Compound & Symmetry & System & Functional & Remark & Result & experimental value \\
\hline
cubic RuMnHf$_2$ & Fm$\bar{3}$m & - & DFT (PBEsol) & without LO-TO splitting & highest zone-center phonon frequency 211 cm⁻¹ & - \\
wurtzite MgSe & P6$_3$mc & +2.4% biaxial strain in the (11-20) plane & DFT (PBEsol) & - & volume 26.8 Å³ per atom & - \\
tetragonal RhV$_8$ & I4/mmm & +2.4% uniaxial strain along [001] & DFT (r2SCAN) & - & density of states within about 0.2 eV of the Fermi level 1.072 states/eV per atom; energy relative to the unstrained cell 4.306 meV/atom; uniaxial stress, positive in tension 5.049 GPa & - \\
hcp Ru & P6$_3$/mmc & +3% uniaxial strain along [0001] & EAM (force field) & - & volume 14.1 Å³ per atom & unstrained Ru (P63/mmc): volume = 13.57 Å³/atom (diffraction) \\